crystal; space group; functional; remark; incompressibility [GPa]; observed
rutile TiO2; -; MACE-MPA-0+D3(BJ) (machine-learned potential); -; 208; bulk modulus = 215 GPa (rutile)
Sr3GeTe; P3m1, trigonal; MACE-MPA-0 (machine-learned potential); -; 28; -
Mn2LiO3; C2/c, monoclinic; MACE-MPA-0 (machine-learned potential); not the ground state; 119; -
Pd; Fm-3m; DFT (LDA); -; 228; bulk modulus = 180 GPa (fcc)
Fe2Co3Pt3; P-4m2; EAM (force field); -; 203; -
hexagonal BaI2; -; DFT-PBE; -; 22; -
CdV2Se4; Fd-3m; MACE-MPA-0 (machine-learned potential); -; 67; -
rock-salt ScN; Fm-3m; DFT-PBE; -; 200; bulk modulus = 221 GPa (powder, synchrotron XRD in a diamond anvil cell to 53.9 GPa)
VLaN2; P4/mmm, tetragonal; PET-OMat-S (machine-learned potential); not the ground state; 145; -
hcp Tl; -; DFT-r2SCAN; -; 32; bulk modulus = 31 GPa (powder, 295 K, X-ray diffraction in a diamond-anvil cell)
In2PAs; P-4m2, tetragonal; DFT-PBE; -; 54; -
In3La; Pm-3m, cubic; rev-vdW-DF2; -; 52; -